First-principles data

Task: estimate the PET-OMat-S+D3(BJ) (machine-learned potential) result for the (110) surface of zircon-type LuPO4 [I41/amd] (7.2 Å film).
Answer: γ_surf 1.23 J m⁻²

Q: What does PBE give for LiGeSiN3 [Cm]?
A: The transverse acoustic velocity v_T in polycrystalline form is 5.098 km/s and the Debye temperature derived from elastic moduli is 762.2 K.

Q: What does PBEsol give for a (001)-oriented iron monoboride surface [Pnma] (7.9 Å film)?
A: The γ_surf is 3.34 J m⁻².

Q: What does PBEsol give for a (11-20)-oriented Zn3S2Se surface [P3m1] (7.7 Å film)?
A: The calculated minimum direct energy gap is 2.261 eV.

Task: estimate the PBE result for a (100)-oriented PdZnAl4 surface [I422] (9.3 Å film).
Answer: mean nearest-neighbour distance 2.541 Å, height difference between the highest and lowest nuclei in the film 7.252 Å and minimum atomic pair distance r_min 2.507 Å

Task: estimate the revPBE result for a (010)-oriented ordered Sb2S1.5Te1.5 surface [C2/m] (4.1 Å film) (remark: doubtful: it includes the strain energy of another functional's geometry).
Answer: γ_surf 0.10 J m⁻²

Task: estimate the rigid-ion Morse (force field) result for ZnSnO3 [C2/m].
Answer: atomic volume 12.1 Å3/atom

Task: estimate the PBEsol result for Hf5CP2N2 [Cm] (remark: doubtful: it includes the strain energy of another functional's geometry).
Answer: formation energy per atom -1.27 eV per atom

Task: estimate the LDA result for a (010)-oriented ordered Hf0.5Zr0.5O2 surface [Pc] (10.1 Å film).
Answer: electron affinity (EA) 3.86 eV

Q: What does PBEsol give for hexagonal tungsten silicide (remark: doubtful: it includes the strain energy of another functional's geometry)?
A: The formation energy per atom is -0.38 eV per atom.
Experiment gives WSi2 (MoSi2-type, C11b, I4/mmm) a formation enthalpy of -0.318 eV/atom (298 K).

Q: What does vdW-DF-cx give for a (001)-oriented rock-salt scandium monobismuthide surface [Fm-3m] (14.9 Å film)?
A: The WF is 4.25 eV.

Q: What does MACE-MPA-0 (machine-learned potential) give for NbW4 [R-3m]?
A: The lowest optical-branch frequency at the BZ center (negative for an imaginary mode) is 155.2 cm^-1.

Q: What does PBE give for the (110) surface of HfZrZn [I4mm] (11.4 Å film)?
A: The density of electronic states g(E) within roughly 0.2 eV on either side of the Fermi level is 0.967 states/eV per atom.

Q: What does SevenNet-0 (machine-learned potential) give for TiWMoNi [F-43m] (remark: without LO-TO splitting)?
A: The highest Γ-point phonon frequency is 192 cm^-1.

Task: estimate the PBEsol result for a nanosheet of Pb4SO3.
Answer: mean nearest-neighbour distance 2.360 Å, geometric thickness (center to center of the outermost atoms) 2.459 Å, lattice parameter along the a axis 5.957 Å, mean bond length at the O site for 4-fold coordination 2.390 Å and mean bond length at the S site for 4-fold coordination 2.606 Å

Task: estimate the PBE result for a (0001)-oriented hcp elemental lead surface (8.7 Å film).
Answer: density of electronic states g(E) within roughly 0.2 eV on either side of the Fermi level 0.899 states/eV per atom

Task: estimate the PBEsol result for a thin (110)-oriented layer of disilicon dinitride oxide (about 9 Å thick).
Answer: VBM depth below vacuum 6.74 eV

Task: estimate the HSE06 result for 1T-chromium ditelluride [P-3m1].
Answer: maximum local spin moment 3.214 Bohr magnetons

Task: estimate the PBEsol result for a neutral C interstitial in CsCl-type RuSi [Pm-3m] (32-atom cell) (remark: doubtful).
Answer: density of electronic states g(E) within roughly 0.4 eV on either side of the Fermi level 0.279 states/eV per atom

Q: What does LDA give for Mn3NiTi2O8 [R-3m] (remark: not the ground state; doubtful: it includes the strain energy of another functional's geometry)?
A: The mixing energy relative to Ni2TiO4 and Mn2TiO4 in the Fd-3m structure is 29.70 meV atom⁻¹.

Task: estimate the PBE+D3(BJ) result for Al3GaTeSe3 [Cm] (remark: doubtful).
Answer: average electron effective mass 0.36 m₀

Q: What does PBEsol give for a (10-10)-oriented wurtzite aluminium antimonide surface [P63mc] (11.3 Å film)?
A: The mean nearest-neighbour distance is 2.641 Å, the height difference between the highest and lowest nuclei in the film is 9.379 Å and the minimum atomic pair distance r_min is 2.586 Å.

Q: What does r²SCAN give for a thin (001)-oriented layer of W2Mo (about 14 Å thick)?
A: The WF is 4.09 eV.

Q: What does HSE06@PBE give for a (10-11)-oriented A-lanthanum(III) oxide surface (11.8 Å film)?
A: The calculated minimum direct energy gap is 2.299 eV.
Measurements on La2O3 (C-form, Ia-3) find an optical gap of 5.6 eV (film, onset of strong absorption, UV absorption edge).

Q: What does PBE give for a (010)-oriented ordered NiGe0.5Si0.5 surface [Pmn21] (10.7 Å film)?
A: The WF is 4.64 eV.

Task: estimate the PBEsol result for NaFeAs [P4/nmm].
Answer: atomic volume 17.1 Å3/atom

Task: estimate the PBE0 result for the Cd_In defect in MgIn2TiN4 [P-6m2] (1 in 8).
Answer: maximum local spin moment 0.491 Bohr magnetons

Q: What does PBEsol give for the (11-20) surface of breithauptite (NiSb) [P63/mmc] (3.9 Å film)?
A: The γ_surf is 0.94 J m⁻².

Task: estimate the PET-OMAD-S (machine-learned potential) result for the Mo_W defect in WTeO6 [R-3] (under +1% of biaxial strain in the (0001) plane (on the ordered crystal's own axes), 1 in 4).
Answer: ΔE_sub 1.01 eV

Q: What does WC give for Hf2TiC2O [I4/mmm] (remark: doubtful: it includes the strain energy of another functional's geometry)?
A: The formation energy per atom is -1.60 eV per atom.

Q: What does MACE-MPA-0 (machine-learned potential) give for ZnSnCTe [R3m]?
A: The atomic volume is 21.6 Å3/atom.

Q: What does LDA give for M'-yttrium orthotantalate [P2/c] (remark: doubtful: it includes the strain energy of another functional's geometry)?
A: The formation energy per atom is -3.63 eV per atom.
In experiments on it, the formation enthalpy is -2067 kJ/mol, or -3.571 eV/atom (M' monoclinic, powder, 298 K, oxide melt solution calorimetry with literature oxide enthalpies).